How well do first-principles methods describe Ba3SiI2 (Fddd)?

Volume: calculated: r2SCAN+rVV10 43.36 Å³/atom; r2SCAN 44.61 Å³/atom; PBEsol 41.9 Å³/atom; HSE06 44.74 Å³/atom; PET-OMAD-S (machine-learned potential) 42.07 Å³/atom | experiment: 43.50 Å³/atom (diffraction)